crystal & space group & case & method & remark & result & lab value \\
\hline
Ni2In-type GaNiMn & - & - & DFT-r2SCAN & - & bulk modulus 139 GPa & bulk modulus 93.7 GPa (hexagonal, low-pressure, 300 K, synchrotron powder XRD in diamond anvil cell) \\
Fe₂Sr₃O₅ & #71 & - & DFT-r2SCAN & - & largest atomic moment 3.30 μB; magnetisation 0.00 T; lead of parallel spins over the best other order -122 meV per magnetic atom & ordered moment 2.76 μB (for Fe, at 1.4 K, by neutron diffraction, on a powder) \\
BaPd2Sn & Pmmn & - & r2SCAN+rVV10 & - & volume 25.5 Å³/atom & - \\
HgSiSb₂ & #122 & - & r2SCAN+rVV10 & - & bulk modulus 54 GPa & - \\
In₂Rb₃Sb₂ & #71 & - & DFT-PBEsol & - & formation energy -0.34 eV/atom & - \\
Si₂Te & #13 & - & HSE06+D3 & - & calculated least direct gap 1.23 eV; density 4.27 g/cm³; energy above competing phases 87 meV/atom & - \\
BeZnO₂ & #33 & carriers: electrons & full matrix elements in PBEsol, on HSE06's bands & - & electron mobility from full matrix elements 180 cm²/(V s) & - \\
Mn₃WB₄ & #25 & - & DFT-r2SCAN & - & volume 9.0 Å³/atom & - \\
ordered Mg₀.₅Hg₀.₅Te & #160 & - & r2SCAN+rVV10 with independent particles and HSE06's gap, where absorption reaches 1 per μm & - & photon energy at which absorption reaches 1 per μm 1.06 eV & - \\
Sr3RuO6 & P21/c & - & time-dependent LDA & - & main peak of electron energy loss by TDDFT 31.9 eV & - \\
Ag₂Mg₉Ac & #141 & - & Meep, on r2SCAN & - & wire-grid extinction ratio at 365 nm 22.2 dB; wire-grid transmittance at 365 nm 75 % & - \\
ordered SnTe₀.₅S₀.₅ & #11 & - & HSE06 with spin-orbit coupling & - & excess of the least direct gap over the band gap by HSE06 with spin-orbit coupling 0.05 eV; narrowing of HSE06's band gap by spin-orbit coupling 0.05 eV & - \\
BeHg₄Se₅ & #82 & - & r2SCANh & - & calculated band gap 0.60 eV & - \\
ScNbNi2Sn2 & I-42d & - & r2SCAN+rVV10 & - & shear modulus 80 GPa; Young's modulus 201 GPa & - \\
SrKN₄ & #141 & - & r2SCAN+rVV10, from the Fermi surface & - & mean plasma frequency 1.79 eV & - \\
Nb₃NaO₈ & #14 & - & DFT-HSE06 & without LO-TO splitting & highest zone-center phonon 934 cm-1 & - \\
BiYO₄ & #13 & - & DFT-r2SCAN & - & volume 13.2 Å³/atom & - \\
TaZr₂Ge₂ & #127 & - & DFT-r2SCAN & - & density 9.20 g/cm³; energy above competing phases 19 meV/atom; cohesive energy 6.21 eV/atom; states at Fermi level 0.35 per eV per atom & - \\
MnCo₄S₈ & #12 & - & DFT-r2SCAN & - & largest atomic moment 3.46 μB; magnetisation 0.19 T; size of the spin polarisation at Fermi level 26 %; lead of parallel spins over the best other order 17 meV per magnetic atom & - \\
CuBSeS & Cc & - & DFT-HSE06 & - & calculated band gap 2.36 eV & - \\
cohenite (Fe₃C) & - & (110) surface plane & DFT-r2SCAN & - & surface energy 2.26 J/m2 & - \\
rock-salt CaO & #225 & gap: G0W0, wavelength: 589, thickness: 500 & G0W0@r2SCAN & - & calculated band gap by G0W0 to which the spectrum is moved 6.45 eV & band gap 7.0 eV \\
Ti₃SiC₂ MAX phase & - & (202̄1) surface plane & r2SCAN+rVV10 & - & surface energy 2.50 J/m2 & - \\
Zn₂CaGe₂ & #139 & - & DFT-r2SCAN & - & density 5.47 g/cm³; energy above competing phases 23 meV/atom; cohesive energy 2.93 eV/atom; states at Fermi level 0.21 per eV per atom & - \\